Computed values

GaB₃As₂Sb₂ (space group #156), uniaxial strain ε = -1.6% along [0001] by PBE => calculated bandgap 0.00 eV
SnCoAg₂ (space group #129), under +1.2% shear between [001] and [110] by LDA => calculated bandgap 0.00 eV
MgZn3O4 (space group Cm) by PBEsol => calculated bandgap 1.27 eV [experiment: MgZn3O4 (alloy, P63mc): band gap = 3.83 eV (film, optical absorption)]
titanium dioxide (space group #205), in the unit cell of SnO₂ by HSE06 => calculated bandgap 2.53 eV [experiment: unstrained TiO2 (phase not stated): band gap = 3.2 eV (bulk)]